DFT results

Calculations on CdMg3O2S2 in C2 with SevenNet-l3i5+D3(BJ) (machine-learned potential) yield a formation energy of -1.7 eV/atom.
With DFT-r2SCAN, we obtain for Ba2O6ScTa in C2/m a formation energy of -3.5 eV/atom.
Calculations on Sn2Te6Ti in C2/m with r2SCAN+rVV10 (remark: without LO-TO splitting) yield a highest zone-center phonon frequency of 229 cm-1.
Calculations on Ga3InP2Sb2 in P-4m2 (-2% (001) biaxial strain) with PET-MAD-S 1.6 (machine-learned potential) yield a volume of 25 Å³/atom.
Calculations on Au2CuAg2Sn in R3m with DFT-r2SCAN yield a volume of 20 Å³/atom.
Calculations on MgO3Si in R32 (P = 4 GPa) with DD-RSH-CAM yield a calculated band gap of 9.5 eV. As measured, MgO3Si (enstatite, Pbca) at ambient pressure has a band gap of 8.8 eV (300 K, normal-incidence specular reflectance).
Calculations on LaS2 in C2/m (at the lattice parameters of LaSe2) with DFT-HSE06 yield a calculated smallest direct gap of 3.344 eV.
Calculations on Fe6GeNi3Si2 in Imm2 with DFT-HSE06 yield a net magnetic moment of 1.5 μB/atom.
With MS-PBEl, we obtain for Ta4VW in P4/mmm a density of states within about 0.2 eV of the Fermi level of 1.217 states/eV per atom.
With MACE-MPA-0 (machine-learned potential), we obtain for GaGdO3 in R3c a formation energy of -2.8 eV/atom.
Calculations on Ag2Al2SSe3 in C2 (uniaxially strained by +1.2% along [100]) with r2SCAN+rVV10 yield a volume of 23 Å³/atom.
Calculations on Cd3HgS4 in R3m with DFT-HSE06 yield a calculated smallest direct gap of 1.480 eV.
With DFT-PBEsol, we obtain for Mg5SeTe4 in I-4m2 (remark: without LO-TO splitting) a highest zone-center phonon frequency of 288 cm-1.
With DFT-PBEsol, we obtain for AlBN2 in R3m an elastic constant C33 of 685.4 GPa, an elastic constant C44 of 116.2 GPa, a Poisson's ratio (Hill average) of 0.262, a Vickers hardness (empirical estimate) of 21.85 GPa, a longitudinal speed of sound in a polycrystal of 11.58 km/s and a transverse speed of sound in a polycrystal of 6.574 km/s.
With DFT-PBEsol, we obtain for AlMnSn in Pnma ((001) in-plane biaxial strain of +1.6%, no out-of-plane cell relaxation) (remark: without LO-TO splitting) a highest zone-center phonon frequency of 363 cm-1.
With PET-OMat-S (machine-learned potential), we obtain for AgCuIr in P4/nmm an elastic constant C44 of 65.79 GPa, a Poisson's ratio (Hill average) of 0.364, a longitudinal speed of sound in a polycrystal of 4.068 km/s, a transverse speed of sound in a polycrystal of 1.882 km/s and an elastic Debye temperature of 258.0 K.
With DFT-PBEsol, we obtain for CaCd3Mg2 in P4/mmm a density of states within about 0.2 eV of the Fermi level of 0.358 states/eV per atom.
With DFT-r2SCAN, we obtain for B2NP in I-42d (-3.6% (001) biaxial strain) a calculated band gap of 2.2 eV.
With LDA+U, we obtain for CuIrS2 in P21/m a volume of 18 Å³/atom.
Calculations on CdTaTi in P4/nmm with DFT-r2SCAN yield a density of states within about 0.2 eV of the Fermi level of 0.688 states/eV per atom, a Drude plasma energy (mean over directions) of 3.627 eV, a Drude plasma energy (in the basal plane) of 4.282 eV, a Drude plasma energy (along c) of 1.674 eV, a resistivity times mean free path, ρλ (mean over directions) of 15.98 10⁻¹⁶ Ω m² and a resistivity times mean free path, ρλ (in the basal plane) of 11.56 10⁻¹⁶ Ω m².
With SCAN+rVV10, we obtain for AlAs a volume of 23 Å³/atom. Measurements on it find a volume of 22.67 Å³/atom (diffraction).
With HSEsol+SOC, we obtain for CRhTi2 in P63/mmc a calculated band gap of 0.0 eV.
With DFT-HSE06, we obtain for GaInNa2Se4 in I-4 (P = 1 GPa) a calculated smallest direct gap of 2.630 eV.
With DFT-HSE06, we obtain for CuLiS4Sc2 in I-42m a lowest optical phonon at the zone centre (negative if imaginary) of 81.28 cm⁻¹.